compound  symmetry  system  method  V/N [Å3/atom]  experiment
CsRb<sub>2</sub>CaH<sub>5</sub>  Immm, No. 71  -  r2SCAN+rVV10  23.0  -
PbTiI<sub>6</sub>  P-31c, No. 163  -  r2SCAN+rVV10  39.9  -
epsilon-ZrH2  I4/mmm  -  r2SCAN  9.2  volume 9.09 Å³/atom (diffraction)
NbIr<sub>3</sub>Zn<sub>2</sub>  P-3m1, No. 164  -  r2SCAN  14.7  -
Sr<sub>3</sub>SnNb<sub>8</sub>O<sub>24</sub>  P-1, No. 2  -  r2SCAN  13.3  -
TiPt<sub>5</sub>Si  P4/mmm, No. 123  -  r2SCAN  15.3  -
AgCu<sub>2</sub>O<sub>4</sub>  C2/m, No. 12  -  r2SCAN  10.9  -
B<sub>3</sub>As<sub>2</sub>P  Cc, No. 9  -  HSE06+D3  12.5  -
SnNb2O7  C2/c  -  r2SCAN  12.1  -
Ti<sub>8</sub>B<sub>16</sub>H  P-6m2, No. 187  -  r2SCAN  8.2  -
Ba<sub>3</sub>SrGe<sub>2</sub>  P2<sub>1</sub>/m, No. 11  -  PBEsol  35.8  -
Li<sub>8</sub>HgCd<sub>3</sub>S<sub>8</sub>  Cmm2, No. 35  -  r2SCAN+rVV10  19.2  -
Na2Ta3N4  P-3m1  -  r2SCAN+rVV10  13.0  -
Ag<sub>2</sub>HgGeSe<sub>3</sub>S  Cm, No. 8  -  r2SCAN+rVV10  24.9  -
ZnMnO<sub>2</sub>  I4<sub>1</sub>/amd, No. 141  -  HSE06  10.3  -
Hg<sub>2</sub>Cd<sub>3</sub>ZnF<sub>12</sub>  Pmm2, No. 25  -  r2SCAN+rVV10  12.8  -
Cu<sub>2</sub>Si<sub>2</sub>O<sub>5</sub>  I422, No. 97  -  r2SCAN+U+rVV10  15.8  -
Sr<sub>2</sub>Mg<sub>12</sub>Mn<sub>4</sub>Rh<sub>9</sub>Pd<sub>8</sub>  P-3m1, No. 164  -  r2SCAN+rVV10  16.7  -
SrCuZnGaS4  I-4  -  r2SCAN  20.8  -
Ca2TeSe  Pmmn  -  r2SCAN+rVV10  28.8  -
BaIrIn<sub>6</sub>  P4/mmm, No. 123  -  r2SCAN  26.2  -
Al<sub>4</sub>W<sub>3</sub>N<sub>8</sub>  P6<sub>3</sub>/mmc, No. 194  -  r2SCAN  9.4  -
Ta<sub>2</sub>PtSe<sub>6</sub>  Cc, No. 9  -  r2SCAN+rVV10  23.1  -
Cs₂NaSbCl₆ double perovskite  -  -  r2SCAN+rVV10  30.3  -
La<sub>7</sub>PmBi<sub>7</sub>IO<sub>32</sub>  P1, No. 1  spin polarisation off  r2SCAN  14.8  -
Ir<sub>5</sub>Cu<sub>3</sub>Ga<sub>12</sub>  P3m1, No. 156  spin polarisation off  r2SCAN  15.6  -
Ga<sub>2</sub>Al<sub>4</sub>O<sub>9</sub>  C2/m, No. 12  -  r2SCAN  9.7  -
antiferroelectric Pb<sub>2</sub>MgWO<sub>6</sub>  -  -  r2SCAN+rVV10  12.8  volume 12.88 Å³/atom (diffraction)
Cu<sub>2</sub>SiTe<sub>3</sub>  Imm2, No. 44  -  HSE06  26.3  -
LiCaGaN<sub>2</sub>  P2<sub>1</sub>/c, No. 14  -  r2SCAN+rVV10  11.6  -
Hf<sub>3</sub>GeNbO<sub>6</sub>(AsO<sub>4</sub>)<sub>3</sub>  Cm, No. 8  -  r2SCAN  13.8  -
Ni5O8  R-3m  -  r2SCAN+U  10.2  -